Calculations on AsIn₆P₅ (space group No. 8) with PBEsol yield a volume of 25.8 Å³/atom.
With GFN1-xTB (tight binding), we obtain for ordered ZrS₀.₅Se₁.₅ (space group No. 164) (remark: doubtful: it relaxed to a cell whose proportions differ from the given one's by over 8%) a volume of 23.1 Å³/atom.
With PBEsol, we obtain for MnCrNi₂As₂ (manganese chromium nickel arsenide) (space group No. 25) ((1+1) SL) a volume of 12.7 Å³/atom.
With MACE-MPA-0 (machine-learned potential), we obtain for NaAgO (sodium silver oxide) (space group No. 129) ((1+1) SL) a volume of 15.2 Å³/atom. In experiments on NaAgO (I-4m2), the volume is 17.37 Å³/atom (diffraction).
With PET-OMat-S (machine-learned potential), we obtain for BiIn₂S₄Sb (space group No. 12) a volume of 26.2 Å³/atom.
With SevenNet-l3i5 (machine-learned potential), we obtain for LaNbO₈ScTa (space group No. 1) ((2+2) SL) a volume of 12.8 Å³/atom.
Calculations on HfTi (space group P-6m2) (1 + 1 superlattice) with RPBE yield a volume of 20.7 Å³/atom.
Calculations on ordered Hf₀.₅Ti₀.₅SiC₂ (space group No. 156) ((2+2) SL) with PBEsol yield a volume of 12.3 Å³/atom.
With MS2, we obtain for CuAu-ordered Ga2SbAs (space group P-4m2) (1 + 1 superlattice) a volume of 25.7 Å³/atom.
Calculations on KTlOSe (space group Pmm2) with PBE+D3 yield a volume of 28.0 Å³/atom.
With PBEsol, we obtain for Hf2Mo2CN3 (space group P3m1) a volume of 10.9 Å³/atom.
With PBEsol, we obtain for LiAg₂Ge (lithium silver germanide) (space group No. 225) a volume of 15.6 Å³/atom. As measured, it has a volume of 15.82 Å³/atom (diffraction).
With SevenNet-0 (machine-learned potential), we obtain for ordered Zn₀.₅Cd₀.₅O (space group No. 123) a volume of 12.1 Å³/atom.
With EAM (force field), we obtain for TiAu intermetallic (space group No. 164) ((4+4) SL) a volume of 17.6 Å³/atom. In the lab, TiAu (Pm-3m) shows a volume of 17.23 Å³/atom (diffraction).
With PBE, we obtain for Ga2AlInSb4 (space group Pmm2) (3 + 3 superlattice) a volume of 31.7 Å³/atom.
With revTPSS, we obtain for IPTi₂ (space group No. 187) a volume of 18.3 Å³/atom.
Calculations on PdPtS₂Te₂ (space group No. 6) with optB88-vdW yield a volume of 22.1 Å³/atom.
With rev-vdW-DF2, we obtain for BrClPd (space group No. 166) ((4+4) SL) a volume of 22.5 Å³/atom.
With GFN1-xTB (tight binding), we obtain for MoNbS₂Se₂ (space group No. 8) ((1+1) SL) a volume of 17.1 Å³/atom.
Calculations on BaSrMnWO6 (space group R-3m) (2 + 2 superlattice) with PBEsol yield a volume of 13.0 Å³/atom.
Calculations on CuAu-ordered GaP₀.₅As₀.₅ (space group No. 115) with MACE-MPA-0 (machine-learned potential) yield a volume of 22.2 Å³/atom.
With MACE-MPA-0+D3(BJ) (machine-learned potential), we obtain for CuAgIn₂S₄ (copper silver indium sulfide) (space group No. 115) ((1+1) SL) a volume of 22.7 Å³/atom.
With PBE, we obtain for ordered Hf₀.₅Ti₀.₅W₀.₅Mo₀.₅Si₂ (space group No. 6) ((2+2) SL) a volume of 15.5 Å³/atom.
With r²SCAN, we obtain for CGePb₄Sn₂ (space group No. 156) ((1+1) SL) a volume of 31.7 Å³/atom.
Calculations on BGaLi₄Sb₂ (space group No. 166) ((1+1) SL) with PBE yield a volume of 17.3 Å³/atom.
With MACE-MPA-0 (machine-learned potential), we obtain for ideal β-cristobalite GeO₂ a volume of 21.4 Å³/atom. In experiments on GeO2 (P42/mnm), the volume is 9.26 Å³/atom (diffraction).
With PBE+D3(BJ), we obtain for ordered ZnSe₀.₅S₀.₅ (space group No. 156) ((2+2) SL) a volume of 21.0 Å³/atom.
Calculations on AgAu intermetallic (space group No. 129) ((2+2) SL) with PET-OMAD-S (machine-learned potential) yield a volume of 16.8 Å³/atom.
Calculations on Ga2AlInP4 (space group P2221) (2 + 2 superlattice) with PET-OMAD-S (machine-learned potential) yield a volume of 21.4 Å³/atom.
Calculations on SbAsS2I2 (space group P21/m) (4 + 4 superlattice) with rev-vdW-DF2 yield a volume of 28.5 Å³/atom.
With SevenNet-l3i5 (machine-learned potential), we obtain for TiSnSe₄ (titanium tin selenide) (space group No. 82) ((1+1) SL) a volume of 32.9 Å³/atom.
With MACE-MPA-0 (machine-learned potential), we obtain for ordered Hf₀.₂₅Ti₀.₂₅Zr₀.₅N (space group No. 25) ((1+1) SL) a volume of 11.4 Å³/atom.